First-principles data

Ag3TaSe2Te2 in Cmm2 | HSE06 | computed band gap E_g 2.0 eV
trigonal Ca2In2S5 in No. 164 | r2SCAN+D3(BJ)-ATM | lowest zone-center optical phonon frequency (negative if imaginary) 30.12 cm-1
CuInZrSe3 in P21/m | PET-OMat-S (machine-learned potential) | lowest zone-center optical phonon frequency (negative if imaginary) 31.79 cm-1
monoclinic ordered Cd0.2Zn0.8O in No. 12, fixed MgZn4O5 cell | DD-RSH-CAM | computed lowest direct bandgap 4.236 eV
tetragonal Al2TaV in No. 123 | r2SCAN+SOC | computed band gap E_g 0.0 eV
AlB2-type tantalum diboride | HSE12s | computed band gap E_g 0.0 eV; vs observed: band gap 0 eV (metallic, no gap)
rhombohedral HfHgTe2 in No. 166 | PET-OMAD-S (machine-learned potential) | formation energy from the elements -0.5 eV/atom
hexagonal BrHIY in No. 186 | LDA | computed band gap E_g 2.9 eV
YGaH6 in R-3m | PBEsol | mean atomic volume 8 Å³/atom
rhombohedral BrCaPSr in No. 160 | mBEEF | hole effective mass m_h* harmonically averaged over directions 0.946 mₑ
MgZn3Ge2O8 in R-3m | PBEsol | low-frequency dielectric constant 12
hexagonal CuGeNS in No. 186 | SevenNet-0 (machine-learned potential) | lowest zone-center optical phonon frequency (negative if imaginary) -116.4 cm-1
anatase-type tin(IV) oxide in No. 141 | HSE06 | computed band gap E_g 3.4 eV; vs observed: SnO2 (phase not stated): band gap 3.6 eV (bulk, approximate)
HfWMo2Se8 in C2 | rVV10 | lowest zone-center optical phonon frequency (negative if imaginary) 49.40 cm-1
tetragonal diplatinum silicide (Pt2Si) in No. 139, [110]–[001] shear strain: +3.6% | PBEsol | electronic DOS in a window of about ±0.2 eV centered on the Fermi energy 0.249 states/eV per atom | mean magnitude of the group velocity on the Fermi surface 10.40 10⁵ m/s | strain energy 3.852 meV/atom | shear stress 2.223 GPa
diamond cubic elemental tin | GFN1-xTB (tight binding) | mean atomic volume 34 Å³/atom; vs observed: volume 34.19 Å³/atom (diffraction)